Q: What does DFT-PBEsol give for a neutral missing platinum atom (v_Pt) in Mg-Zr-Pt compound MgZr₂Pt₂ (P4/mbm) (30 atoms per supercell, pure elements as reference)?
A: The formation energy is 2.83 eV.

Q: What does DFT-HSE06 give for a neutral indium-on-strontium antisite (In_Sr) in Sr-Pt-Zn-In compound Sr₂Pt₄Zn₃In (P4̄m2) (30 atoms per supercell, pure elements as reference) (remark: doubtful: it includes the strain energy of another functional's geometry)?
A: The formation energy is 2.00 eV.

Task: estimate the DFT-PBEsol result for the (1 0 0) surface plane of Mn-Fe-Ni compound Mn₂FeNi (I4̄m2) (5.2 Å thick film) (remark: doubtful).
Answer: work function 4.62 eV

Task: estimate the vdW-DF-C09 result for the Ir-Cu-Zn compound Ir₂CuZn₃ (P2/m).
Answer: density of states within about 0.4 eV of the Fermi level 0.277 states/eV per atom

Task: estimate the N12 result for a neutral Cu vacancy (site 1 of 5) in Ti6Cu5Al (P4mm) (48-atom cell).
Answer: density of states within about 0.4 eV of the Fermi level 0.682 states/eV per atom

Q: What does DFT (LDA) give for a neutral germanium self-interstitial (Geᵢ) in BiGeNaTe₃ (P3m1) (24 atoms per supercell, pure elements as reference) (remark: doubtful: it includes the strain energy of another functional's geometry)?
A: The formation energy is 2.00 eV.

Q: What does DFT-HSE06 give for the (100) surface of CdSe (Pmmn) (10.8 Å film)?
A: The ionization potential is 6.32 eV.
Measurements on CdSe (P63mc) find an ionisation energy of 6.6 eV (photoemission threshold).

Q: What does PET-OMAD-S (machine-learned potential) give for tin replacing aluminum (Sn_Al) (site 1 of 5) in Ti-Ru-Al compound Ti₃Ru₈Al₅ (I4mm) (1 in every 10 substituted)?
A: The substitution energy is 0.76 eV.